Computed values

wurtzite SiGe (space group P63mc); GGA-PBEsol; formation energy: 0.0 eV per atom
Hf₂ZrTiN₄ (space group Cm, no. 8), biaxially strained by -1.5% in the (001) plane; GGA-PBE; computed band gap: 0.0 eV
Y₃Sc₂GaN₆ (space group Cm, no. 8); DFT-LDA; electron effective mass: 0.22 electron masses
MgCrO₄ (space group I4₁/amd, no. 141); GGA-PBEsol; electron effective mass: 1.45 electron masses
Ru₃Co₂Ga₅ (space group R3̄m, no. 166); SevenNet-0 (machine-learned potential); shear modulus (Hill average): 56.98 GPa; Young's modulus (Hill average): 154.8 GPa; elastic constant C11: 263.8 GPa; elastic constant C12: 146.5 GPa; elastic constant C13: 137.6 GPa; elastic constant C33: 273.2 GPa
Ta2WVP4 (space group P3m1); GGA-PBEsol; volume: 15 Å³ per atom
Ti₂W₂RuCu₃ (space group I4mm, no. 107); MACE-MPA-0 (machine-learned potential); bulk modulus: 193 GPa
Re (space group P63/mmc), +3% uniaxial strain along [0001], other dimensions held; EAM (force field) (remark: without LO-TO splitting); highest zone-center phonon: 229 cm⁻¹
W2CoAl5 (space group P4/mmm), +1.5% uniaxial strain along [100]; MACE-MPA-0 (machine-learned potential); energy relative to the unstrained cell: -0.107 meV/atom; uniaxial stress, positive in tension: -0.169 GPa
RuRhNiAl₃ (space group P4mm, no. 99); GGA-PBE; density of states within about 0.2 eV of the Fermi level: 0.281 states/eV per atom; Drude plasma energy (mean over directions): 4.299 eV; Drude plasma energy (in the basal plane): 4.524 eV; Drude plasma energy (along c): 3.808 eV; resistivity times mean free path, ρλ (mean over directions): 16.73 10⁻¹⁶ Ω m²; resistivity times mean free path, ρλ (in the basal plane): 14.23 10⁻¹⁶ Ω m²
FePdPt₂ (space group P4/mmm, no. 123); PET-OMat-S (machine-learned potential) (remark: not the ground state); elastic constant C44: 97.07 GPa; Poisson's ratio (Hill average): 0.321; longitudinal speed of sound in a polycrystal: 4.273 km/s; transverse speed of sound in a polycrystal: 2.195 km/s; elastic Debye temperature: 298.1 K
CuO (space group P4₂/mmc, no. 131); MACE-MPA-0 (machine-learned potential); lowest optical phonon at the zone centre (negative if imaginary): 141.6 cm⁻¹
Ba2ScTaO6 (space group P4/mmm), on the lattice of Ba2AlTaO6; GGA-PBEsol; computed smallest direct gap: 1.067 eV; vs experimental value: unstrained Ba2ScTaO6 (Fm-3m): band gap = 4.66 eV (powder, diffuse reflectance)
Sr₂ZnS₃ (space group Pnma, no. 62), +2.4% equibiaxial strain in (001), other strain components zero; GGA-PBE; mean distance to the nearest neighbour: 2.595 Å; shortest distance from S to its first shell of neighbours: 2.340 Å; longest distance from S to its first shell of neighbours: 2.467 Å
ordered In₀.₅Ga₀.₅S (space group P6̄m2, no. 187), biaxially strained by +2% in the (0001) plane; PBE+D3(BJ); volume: 25 Å³ per atom
Ti₂Au₃In₃ (space group Amm2, no. 38); SevenNet-l3i5 (machine-learned potential); formation energy: -0.2 eV per atom